Simulation summary

| compound | space group | system | theory | remark | calculated band gap [eV] | experimental value |
|---|---|---|---|---|---|---|
| rhombohedral BTO | - | - | hybrid DFT (HSE06) | - | 4.1 | BaTiO3 (P4mm): band gap 3.25 eV |
| KBe2BO3F2 | R32 | ε_biax = -1.5% in the (10-10) plane | hybrid DFT (HSE06) | - | 8.2 | unstrained KBe2BO3F2 (R32): optical gap 8.43 eV (UV absorption edge) |
| RuCd2 | P4/mmm | - | hybrid DFT (HSE06) | - | 0.0 | - |
| Hf3Ge3N8 | R-3m | ε_biax = +3% in the (11-20) plane | r2SCAN+D3(BJ)-ATM | - | 1.7 | - |
| TaRhIr2 | P4/mmm | - | WC | - | 0.0 | - |
| K2NiF4-type Sr2MnO4 | - | - | r2SCAN-L | not the ground state | 0.3 | - |
| ordered Mg0.4Cd0.6Te | R3m | - | B1WC | - | 2.0 | Mg0.4Cd0.6Te (alloy, F-43m): band gap 2.35 eV (film, 5 K) |
| Ga2AlSbAs2 | C222 | - | hybrid DFT (HSE06) | - | 0.0 | - |
| V2Ru5Ir | Amm2 | - | BEEF-vdW | - | 0.0 | - |
| BaSr2SnO | P4/mmm | - | WC | - | 0.0 | - |
| RbBaCO3F | P-6m2 | - | hybrid DFT (HSE06) | - | 5.7 | - |
| Ca2MgS3 | Immm | - | hybrid DFT (HSE06) | - | 3.6 | - |
| CrRh | Pmma | external pressure of 2 GPa | DFT (LDA) | - | 0.0 | - |
| MgAlIn2 | I-4m2 | ε_biax = +3% in the (001) plane | DFT (PBEsol) | - | 0.0 | - |
| ordered ZnGePSb0.5As0.5 | P1 | (001) in-plane biaxial strain of +2.4%, no out-of-plane cell relaxation | TASK | - | 1.0 | - |
| In3Ga2Al2As7 | R3m | - | hybrid DFT (HSE06) | - | 0.8 | - |
| MoCu2Ni | P4/mmm | on the lattice of MoRu2Ni | hybrid DFT (HSE06) | - | 0.0 | - |
| ordered CuAlTe1.5S0.5 | C2 | in the Cu2Ga2Te3S lattice | DFT (PBEsol) | - | 1.0 | - |
| NaAgCdGeSe4 | I-4 | - | DD-RSH-CAM | - | 2.3 | - |
| Au2GeSSe2 | Cmc2_1 | - | hybrid DFT (HSE06) | - | 1.8 | - |
| KLa2NbO6 | C2/m | (010) in-plane biaxial strain of +3%, no out-of-plane cell relaxation | hybrid DFT (HSE06) | - | 5.2 | - |
| CaScCu2Pb2 | P-3m1 | +1% biaxial strain in the (0001) plane | vdW-DF3-opt2 | - | 0.0 | - |
| IrAg5 | Cmmm | - | N12 | - | 0.0 | - |
| CsZnAs | P4/nmm | - | HSEsol | - | 0.4 | - |